DFT results

PBEsol0 predicts that monoclinic Ba1 N2 Se2 Sr4 [C2/m, No. 12] has a calculated band gap of 2.21 eV.
HSE06 predicts that cubic Al1 Co1 Mn1 Ta1 [F-43m, No. 216] (at 4.5 GPa) has a calculated smallest direct gap of 1.555 eV.
PBEsol+SOC gives hexagonal C2 N2 Ta1 Zr3 [P-6m2, No. 187] (on the lattice of TaNb3C2N2) a density of states within about 0.2 eV of the Fermi level of 0.348 states/eV per atom.
AM05 gives tetragonal O8 Si3 Sn1 [P-4, No. 81] a volume of 16.8 Å³/atom.
PBEsol gives tetragonal Cu4 Mg2 Pt1 Rh1 [I4/mmm, No. 139] a formation energy of -0.26 eV/atom.
PBEsol gives monoclinic Be1 Mn4 Se2 Te3 [Cm, No. 8] (on the lattice of BeCd4Se2Te3) a net magnetic moment of 2.00 μB/atom.
PBEsol+DMFT gives tetragonal Fe2 Pd1 Pt5 [I4/mmm, No. 139] (remark: not the ground state) a largest lasting moment of a d shell in the paramagnet of 2.925 μB and a largest instantaneous moment of a d shell of 3.059 μB.
PBEsol gives orthorhombic Ga2 La2 Sc1 [Immm, No. 71] a longitudinal speed of sound in a polycrystal of 3.763 km/s, a transverse speed of sound in a polycrystal of 1.942 km/s and an elastic Debye temperature of 219.8 K.
SOGGA predicts that tetragonal In1 P1 [I4/m, No. 87] (at 0.5 GPa) has a volume of 20.5 Å³/atom. In the lab, In1 P1 (F-43m) at ambient pressure shows a volume of 25.41 Å³/atom (diffraction).
CAM-B3LYP gives rhombohedral Mg1 Te1 [R-3m, No. 166] a calculated band gap of 5.48 eV. Experiment gives Mg1 Te1 (F-43m) a band gap of 3.6 eV.
HSE06 predicts that trigonal O2 S1 Tb2 [P-3m1, No. 164] has a volume of 16.6 Å³/atom.
HSE06 predicts that NiCu3Ag2 [P-3m1] (+1% uniaxial strain along [0001]) has a density of states within about 0.2 eV of the Fermi level of 0.327 states/eV per atom, an energy relative to the unstrained cell of 0.716 meV/atom and a uniaxial stress, positive in tension of 1.639 GPa.
PBEsol gives VSi2 [Fddd] (-1% biaxial strain in the (100) plane) a density of states within about 0.2 eV of the Fermi level of 0.502 states/eV per atom, an energy relative to the unstrained cell of 3.568 meV/atom and a mean in-plane stress, positive in tension of -4.699 GPa.
rev-vdW-DF2 predicts that orthorhombic Br3 Cl1 Ge1 Rb2 [Immm, No. 71] has a calculated smallest direct gap of 1.347 eV.
HSE06 gives rhombohedral Ni5 Sn1 [R32, No. 155] a volume of 11.9 Å³/atom.
PBEsol predicts that orthorhombic Mo1 N2 Ru1 Ti2 [Imm2, No. 44] has a bulk modulus of 259 GPa.
DD-PBE0+SOC predicts that tetragonal In2 O5 Sr2 [P4/mmm, No. 123] has a calculated smallest direct gap of 3.281 eV.
DD-RSH-CAM predicts that zinc-blende CdTe [F-43m] has a calculated band gap of 1.73 eV. As measured, it has a band gap of 1.44 eV (cubic, direct).
LAK gives cubic Laves phase NbCr2 (+1.6% uniaxial strain along [001]) a density of states within about 0.2 eV of the Fermi level of 0.918 states/eV per atom, an energy relative to the unstrained cell of 1.572 meV/atom and a uniaxial stress, positive in tension of 2.313 GPa.
PET-MAD-S 1.6 (machine-learned potential) predicts that trigonal Au2 Ba1 Ca1 P2 [P-3m1, No. 164] has a volume of 23.2 Å³/atom.
PBEsol gives Nb2VMo [F-43m] a lowest optical phonon at the zone centre (negative if imaginary) of 199.6 cm⁻¹.
sX-LDA gives trigonal Al2 Sc1 Si2 [P-3m1, No. 164] a density of states within about 0.2 eV of the Fermi level of 0.303 states/eV per atom.
PBEsol gives SnSi2 [P3m1] (+3.6% biaxial strain in the (0001) plane, other dimensions held) an energy relative to the unstrained cell of 29.42 meV/atom and a mean in-plane stress, positive in tension of 5.100 GPa.
LDA predicts that orthorhombic Cd1 O3 Sr2 [Immm, No. 71] (remark: doubtful) has a hole mass (harmonic mean over directions) of 1.118 m_e.